DFT results

At the PBEsol+D3 level, a sheet of GaTe (on the lattice of GaSe) shows an electron affinity of 3.46 eV.

According to HSE06@PBE, orthorhombic O4SiSn (space group Cmmm) ((001) in-plane biaxial strain of +2%) has a calculated smallest direct gap of 3.704 eV.

At the r2SCAN level, trigonal GeC (germanium carbide) (space group P3m1) shows a shear modulus (Hill average) of 162.9 GPa, a Young's modulus (Hill average) of 380.0 GPa, an elastic constant C11 of 429.6 GPa, an elastic constant C12 of 89.53 GPa and an elastic constant C13 of 49.81 GPa.

According to PBE, BaZn2Ga2 (space group P4/nmm) has a volume of 22.7 Å³/atom.

According to PBEsol, a sheet of Bi2GeTe4 (remark: doubtful) has an ionization energy of 5.21 eV.

At the r2SCAN level, monoclinic N6Nb5Ta (space group Cm) (remark: doubtful) shows a hole mass (harmonic mean over directions) of 0.853 m_e.

At the r²SCAN+D3(BJ) level, rhombohedral GaInSSe (space group R3m) (+3% axial strain in the [11-20] direction) shows a volume of 25.7 Å³/atom.

At the r2SCAN level, Cs2SnPCl (space group P-6m2) shows a volume of 42.1 Å³/atom.

At the EAM (force field) level, Ni3Fe (space group R-3m) shows a volume of 10.7 Å³/atom. In experiments on Ni3Fe (Pm-3m), the volume is 11.14 Å³/atom (diffraction).

According to PBEsol, tetragonal Ba3F2In2O5 (space group I4/mmm) has a bulk modulus of 96 GPa.

At the PW91 level, orthorhombic Ag4Cu3In3 (space group Amm2) shows a density of states within about 0.2 eV of the Fermi level of 0.276 states/eV per atom.

At the MACE-MPA-0 (machine-learned potential) level, rhombohedral AlAsGaP (space group R3m) shows a volume of 22.1 Å³/atom.

According to PBE, orthorhombic N4Ti7Zr (space group Amm2) has a lattice constant a of 6.144 Å, a lattice constant b of 7.013 Å, a lattice constant c of 7.181 Å, a density of 5.177 g/cm³, a mean distance to the nearest neighbour of 2.079 Å and a shortest distance from Ti to its first shell of neighbours of 2.050 Å.

According to r2SCAN, cubic AlFeLa2O6 (space group Fm-3m) (under 5 GPa pressure) has a net magnetic moment of 0.50 μB/atom.

According to PBE, rhombohedral GeS (germanium monosulfide) (space group R3m) has a bulk modulus of 37 GPa. In experiments on GeS (alpha-SnS type, Pnma), the bulk modulus is 40.7 GPa.

At the r2SCAN level, monoclinic Cd4S3Se (space group C2/m) shows a volume of 21.1 Å³/atom.

At the PBEsol level, monoclinic HgPb2Sn (space group Cm) (under 6 GPa pressure) shows a density of states at the Fermi level of 0.456 states/eV per atom and a mean Fermi velocity of 11.13 10⁵ m/s.

At the CHGNet 0.3.0 (machine-learned potential) level, hexagonal lanthanum(III) chloride (space group P6_3/m) ((0001) in-plane biaxial strain of -1.6%) shows an energy relative to the unstrained cell of 1.250 meV/atom and a mean in-plane stress, positive in tension of -0.463 GPa.

According to LDA, tetragonal K2O6SbTa (space group P4/mmm) (remark: doubtful) has a hole mass (harmonic mean over directions) of 1.248 m_e.

At the LDA level, a sheet of AlAuSe2 (+3% in-plane biaxial strain) (remark: doubtful) shows an electron affinity of 4.57 eV.

According to MACE-MPA-0 (machine-learned potential), trigonal AlAs2In2Sb (space group P3m1) ((0001) in-plane biaxial strain of -1.6%) has a volume of 28.7 Å³/atom.

According to PBE, trigonal Cd2SSe (space group P3m1) (+1% axial strain in the [0001] direction) has an energy relative to the unstrained cell of 0.420 meV/atom and a uniaxial stress, positive in tension of 0.610 GPa.

At the PBE level, tetragonal LaCuOS (lanthanum copper oxysulfide) (space group P4/nmm) ((110) in-plane biaxial strain of +1%) shows a hole mass (harmonic mean over directions) of 0.858 m_e, an energy relative to the unstrained cell of 1.273 meV/atom and a mean in-plane stress, positive in tension of 1.309 GPa.

According to PET-OMAD-S (machine-learned potential), cubic F6InLiNa2 (space group Fm-3m) has a volume of 13.1 Å³/atom.